## GaAl2N3 (P3m1, No. 156)
PET-OMAD-S (machine-learned potential) results
average volume per atom: 10.8 Å³ per atom

## YSi (Fm-3m)
r2SCAN results
remark: doubtful: it includes the strain energy of another functional's geometry
E_f: -0.52 eV/atom
experiment: YSi (Cmcm): formation enthalpy = -135 kJ/mol (298 K)

## La2NP (R-3m)
PET-MAD-S 1.6 (machine-learned potential) results
B0: 95 GPa

## NbWAl10 (P312, No. 149)
MACE-MPA-0 (machine-learned potential) results
c44: 80.01 GPa
Poisson's ratio (Voigt–Reuss–Hill average): 0.266
longitudinal sound velocity vl (polycrystalline): 7.120 km/s
polycrystalline shear wave velocity: 4.022 km/s
Debye temperature derived from elastic moduli: 535.0 K

## Al2InGaO6 (R3)
WC results
remark: doubtful: it includes the strain energy of another functional's geometry
E_f: -2.39 eV/atom

## MnO2 (Pnnm), +2% uniaxial strain along [001]
MACE-MPA-0 (machine-learned potential) results
remark: doubtful
average volume per atom: 9.9 Å³ per atom
experiment: unstrained MnO2 (P42/mnm): volume = 9.26 Å³/atom (diffraction)

## PtCu3Al4 (P4/mmm, No. 123), -1.5% biaxial strain in the (001) plane
PET-MAD-S 1.6 (machine-learned potential) results
energy difference ΔE with respect to the unstrained lattice: 1.550 meV/atom
avg. in-plane stress (+ = tension): -1.116 GPa

## NaBiCl4, 2D sheet, +1% biaxial strain in its plane
PBEsol+D3 results
energy difference ΔE with respect to the unstrained lattice: 0.070 meV/atom
avg. in-plane σ2D (tension > 0): 0.183 N/m

## tetragonal K2SnBr6 (P4/mnc)
PBE results
lattice constant a: 7.551 Å
c lattice constant: 11.21 Å
ρ: 3.514 g/cc
average nearest-neighbor distance ⟨dNN⟩: 2.842 Å
minimum first-shell distance around Sn: 2.651 Å
longest Sn bond length in the first coordination shell: 2.660 Å
experiment: K2SnBr6 (phase not stated): density = 3.783 g/cm³

## ZnF2 (Pbcn, No. 60)
revPBE+D3 results
B0: 101 GPa
experiment: ZnF2 (P42/mnm): bulk modulus = 105.2 GPa (adiabatic)

## YGa2 (P6/mmm, No. 191), +1.5% uniaxial strain along [0001]
r2SCAN results
lattice constant a: 4.165 Å
c lattice constant: 4.203 Å
ρ: 6.004 g/cc
average nearest-neighbor distance ⟨dNN⟩: 2.668 Å
minimum first-shell distance around Ga: 2.405 Å
longest Ga bond length in the first coordination shell: 2.405 Å
experiment: unstrained YGa2 (P6/mmm): a = 4.217, c = 4.111 Å (diffraction)

## TaWNbP3 (Cm, No. 8)
LAK results
electronic DOS in a window of about ±0.2 eV centered on the Fermi energy: 0.346 states/eV per atom

## ordered Mg0.25Zn0.75Se0.5Te0.5 (Pm, No. 6)
MACE-MPA-0 (machine-learned potential) results
B0: 45 GPa

## HfWMo2N4 (C2/m, No. 12), +2% biaxial strain in the (001) plane
r2SCAN results
average volume per atom: 10.8 Å³ per atom

## Dy2Fe14Al3 (R-3m, No. 166)
PBE results
lattice constant a: 8.438 Å
c lattice constant: 12.62 Å

## WSeTe (P-6m2, No. 187), +1.5% biaxial strain in the (0001) plane, other dimensions held
rev-vdW-DF2 results
electron effective mass m*: 0.45 m_e

## Cd2HfO4 (Pbam, No. 55)
HSE06 results
computed VBM–CBM gap: 2.82 eV

## LiTaO3 (P4/mbm, No. 127)
SevenNet-l3i5 (machine-learned potential) results
average volume per atom: 11.7 Å³ per atom
experiment: LiTaO3 (R3c): volume = 10.57 Å³/atom (293 K, diffraction)

## CaCo2O4 (Fd-3m, No. 227)
PET-OMat-S (machine-learned potential) results
ΔE relative to Pnma: 61.10 meV/atom

## ZrTa4C5 (R-3m, No. 166)
PET-OMAD-S (machine-learned potential) results
B0: 288 GPa

## ordered GaP0.6As0.4 (R3m, No. 160), -0.75% biaxial strain in the (0001) plane
GFN1-xTB (tight binding) results
average volume per atom: 22.8 Å³ per atom

## Mg2ZnO3 (P-3m1), +2% biaxial strain in the (0001) plane, other dimensions held
PBEsol results
static dielectric constant ε0: 9.7

## ordered Na0.6Li0.4Cl (C2/m, No. 12)
PBE results
mean bond length between the Li site and its 6 nearest neighbours: 2.668 Å

## ordered Hf0.4Zr0.6N (R-3m, No. 166), +3% biaxial strain in the (0001) plane, other dimensions held
PBE results
electronic DOS in a window of about ±0.2 eV centered on the Fermi energy: 0.353 states/eV per atom
energy difference ΔE with respect to the unstrained lattice: 36.42 meV/atom
avg. in-plane stress (+ = tension): 15.52 GPa

## SnSi2CGe2 (I-4m2, No. 119)
rev-vdW-DF2 results
remark: doubtful
electronic DOS in a window of about ±0.2 eV centered on the Fermi energy: 0.314 states/eV per atom

## HfBrCl (P4/nmm, No. 129)
PET-OMat-S (machine-learned potential) results
average volume per atom: 22.6 Å³ per atom

## ordered W0.5Mo0.5SSe (P-6m2, No. 187), +2% uniaxial strain along [1-100], other dimensions held
PBE+D3(BJ) results
remark: doubtful
static dielectric constant ε0: 13.3

## Fe3TeO6 (R3, No. 146), -0.75% uniaxial strain along [0001]
PBE results
electronic DOS in a window of about ±0.2 eV centered on the Fermi energy: 0.719 states/eV per atom
degree of spin polarisation around EF: -34.83 %
maximum local spin moment: 3.657 μB
energy difference ΔE with respect to the unstrained lattice: 0.126 meV/atom
uniaxial stress (+ tensile, − compressive): -0.720 GPa

## Hf2Ta3C5 (R-3m), -1% uniaxial strain along [1-100]
PBEsol results
average volume per atom: 11.4 Å³ per atom

## GeSnS3Se (P3m1), -4.5% biaxial strain in the (0001) plane
LDA results
energy difference ΔE with respect to the unstrained lattice: 47.00 meV/atom
avg. in-plane stress (+ = tension): -8.601 GPa

## LuSc2N3 (Immm), +2.4% uniaxial strain along [001]
r2SCAN results
energy difference ΔE with respect to the unstrained lattice: 7.681 meV/atom
uniaxial stress (+ tensile, − compressive): 8.770 GPa

## ordered W0.8Mo0.2 (Fmmm, No. 69), -1.5% biaxial strain in the (100) plane
PET-MAD-S 1.6 (machine-learned potential) results
energy difference ΔE with respect to the unstrained lattice: 9.829 meV/atom
avg. in-plane stress (+ = tension): -6.754 GPa